- Na2Eu2Ir (P-3m1): r2SCAN+rVV10 heat of formation -0.11 eV atom⁻¹
- Nb5Ge3 (P63/mcm): r2SCAN heat of formation -0.48 eV atom⁻¹
- B1 cadmium(II) selenide: PBE heat of formation -0.48 eV atom⁻¹ [expt.: CdSe (P63mc): formation enthalpy -32.6 kcal/mol (300 K)]
- ThCr2Si2-type SmNi₂As₂: r2SCAN heat of formation -0.87 eV atom⁻¹
- Ru2Rh2Ga3Sn2 (Cmmm): r2SCAN heat of formation -0.40 eV atom⁻¹
- N2 O1 Zn2 Zr1 (R3m, No. 160): HSE06+D3 heat of formation -1.23 eV atom⁻¹
- barium hexafluoroantimonate (P-1, No. 2): r2SCAN+rVV10 heat of formation -2.94 eV atom⁻¹
- hafnium tungsten carbide (Hf$_3$WC$_4$) (Pm-3m, No. 221): PBEsol heat of formation -0.71 eV atom⁻¹
- Pd4As3Se5 (R3): r2SCAN heat of formation -0.35 eV atom⁻¹
- Au2Pb (Fd-3m): r2SCAN heat of formation -0.06 eV atom⁻¹ [expt.: formation enthalpy -9.29 kJ/mol (at 298 K, by solution calorimetry in liquid lead)]
- Li-La-Ir compound LiLa$_2$Ir (Fm-3m, No. 225): PBE heat of formation -0.36 eV atom⁻¹
- SrTh3Ni4 (Pmmn): r2SCAN+rVV10 heat of formation -0.27 eV atom⁻¹
- barium aluminum tin fluoride (Ba$_3$AlSnF$_5$) (R-3m, No. 166): r2SCAN heat of formation -3.20 eV atom⁻¹
- thorium platinum boride (ThPt$_6$B$_2$) (C2/m, No. 12): r2SCAN heat of formation -0.73 eV atom⁻¹
- PrPtP (P63/mmc): r2SCAN heat of formation -1.49 eV atom⁻¹
- I3 Sb1 Zn3 (R3m, No. 160): r2SCAN+D4 heat of formation -0.36 eV atom⁻¹
- tetragonal dimolybdenum boride (I4/mcm, No. 140): r2SCAN heat of formation -0.33 eV atom⁻¹ [expt.: formation enthalpy -106.8 kJ/mol (tetragonal)]
- Ti4GeN3 (P63/mmc): r2SCAN heat of formation -1.62 eV atom⁻¹
- neodymium platinum silicide (NdPt$_3$Si) (P4mm, No. 99): r2SCAN heat of formation -1.16 eV atom⁻¹
- B2 ZrIr: PBE heat of formation -0.78 eV atom⁻¹
- Th-Cu compound ThCu$_2$ (P6/mmm, No. 191): PBE heat of formation -0.21 eV atom⁻¹
- Li2Y2Cu2P3 (P-3m1): r2SCAN heat of formation -1.10 eV atom⁻¹
- Th2Os (P6/mmm): r2SCAN+rVV10 heat of formation -0.05 eV atom⁻¹
- palladium platinum germanide (PdPtGe) (Pnma, No. 62): r2SCAN heat of formation -0.45 eV atom⁻¹
- H1 La1 Se1 (P6$_3$/mmc, No. 194): r2SCAN heat of formation -1.76 eV atom⁻¹
- potassium cobalt iridium sulfide (K$_2$CoIrS$_4$) (C2/m, No. 12), no spin: r2SCAN+rVV10 heat of formation -0.84 eV atom⁻¹
- As1 Na1 Se2 (Cc, No. 9): r2SCAN+rVV10 heat of formation -0.64 eV atom⁻¹
- Rb-Pt-Tl compound Rb$_2$Pt$_3$Tl$_5$ (Fmmm, No. 69): r2SCAN heat of formation -0.22 eV atom⁻¹
- Pb2ZnWO6 (Fm-3m): r2SCAN heat of formation -1.77 eV atom⁻¹
- PtPdLaP₂ (I4̄m2, tetragonal): r2SCAN heat of formation -1.05 eV atom⁻¹
- yttrium platinum silicide (YPt$_2$Si$_2$) (C2/m, No. 12): PBEsol heat of formation -1.10 eV atom⁻¹
- B2 caesium chloride: r2SCAN+rVV10 heat of formation -2.34 eV atom⁻¹ [expt.: formation enthalpy -442.8 kJ/mol (298 K)]